Calculated properties

| formula | space group | system | method | result | lab value |
|---|---|---|---|---|---|
| In2SSe2 | - | two-dimensional structure | LAK | calculated widest gap in the density of states around E_F 2.360 eV; calculated HOMO-LUMO gap 2.360 eV | - |
| monoclinic Cu2SiS3 | Cc | Cr substituting for Cu (site 1 of 2), 8.33% Cr | TPSSh | calculated widest gap in the density of states around E_F 1.224 eV; calculated HOMO-LUMO gap 1.224 eV; net spin magnetization integrated over the cell 5 Bohr magnetons; maximum site-projected spin moment 4.079 Bohr magnetons | undoped Cu2SiS3 (Cc): band gap 2.56 eV (powder) |
| BiSF | Pnma, #62 | V_F×, 24-site supercell | HSE06+D3(BJ) | calculated widest gap in the density of states around E_F 1.726 eV; calculated HOMO-LUMO gap 0.000 eV | - |
| trirutile MgBi2O6 | - | Ta_Bi, 1 out of 8 | HSE06 hybrid DFT | calculated widest gap in the density of states around E_F 1.363 eV; calculated HOMO-LUMO gap 1.363 eV | undoped MgBi2O6 (P42/mnm): optical gap 1.8 eV (diffuse reflectance) |
| BeCd3Se4 | P-43m, #215 | Tl_Cd, 1 out of 12 | HSE06 hybrid DFT | calculated widest gap in the density of states around E_F 0.880 eV; calculated HOMO-LUMO gap 0.144 eV; net spin magnetization integrated over the cell 1 Bohr magnetons; maximum site-projected spin moment 0.197 Bohr magnetons | - |
| strontium lutetium oxide | Fddd, #70 | Ba_Sr, 1 out of 4 | DFT-LDA | calculated widest gap in the density of states around E_F 2.906 eV; calculated HOMO-LUMO gap 2.906 eV | - |
| cadmoselite (cadmium selenide) | - | Sb_Cd, 1 out of 18 | HSE06 hybrid DFT | calculated widest gap in the density of states around E_F 1.228 eV; calculated HOMO-LUMO gap 0.000 eV | undoped CdSe (α, P63mc): band gap 1.74 eV (298 K) |
| ZrTiFe2Ir2Al2 | P-4m2, #115 | Zn_Fe, 1 out of 8 | DSH | calculated widest gap in the density of states around E_F 1.430 eV; calculated HOMO-LUMO gap 1.430 eV | - |
| InAl2N2P | Cm, #8 | - | HSE06 hybrid DFT | calculated widest gap in the density of states around E_F 0.989 eV; calculated HOMO-LUMO gap 0.989 eV | - |
| InGa2AlSb4 | P-42m, #111 | - | HSE06 hybrid DFT | calculated widest gap in the density of states around E_F 0.770 eV; calculated HOMO-LUMO gap 0.770 eV | - |
| CdZn3SnO6 | R3m, #160 | - | r2SCAN+D3(BJ) | calculated widest gap in the density of states around E_F 0.312 eV; calculated HOMO-LUMO gap 0.312 eV | - |
| lutetium orthophosphate | I4_1/a, #88 | V_Lu×, 24-site supercell | HSE06 hybrid DFT | calculated widest gap in the density of states around E_F 6.400 eV; calculated HOMO-LUMO gap 0.478 eV; net spin magnetization integrated over the cell 3 Bohr magnetons; maximum site-projected spin moment 0.451 Bohr magnetons | undoped LuPO4 (I41/amd): optical gap 8.6 eV (host exciton creation energy) |
| WMoSeTe3 | P-6m2 | V substituting for W (next to 6 Te), 1 in 6 | HSEsol | calculated widest gap in the density of states around E_F 0.378 eV; calculated HOMO-LUMO gap 0.000 eV | - |
| orthorhombic germanium monoselenide | - | - | HSE12s+SOC | calculated widest gap in the density of states around E_F 1.307 eV; calculated HOMO-LUMO gap 1.307 eV | band gap 1.13 eV (single crystal, room-temperature absorption) |
| monocalcium aluminate | P2_1/m, #11 | Pb_Ca, 1 out of 4 | HSE06 hybrid DFT | calculated widest gap in the density of states around E_F 5.208 eV; calculated HOMO-LUMO gap 5.208 eV | - |
| YCuS2 | P21/c | Ba substituting for Y, 1 in 8 | r2SCAN+D3(BJ)-ATM | calculated widest gap in the density of states around E_F 1.608 eV; calculated HOMO-LUMO gap 0.000 eV | - |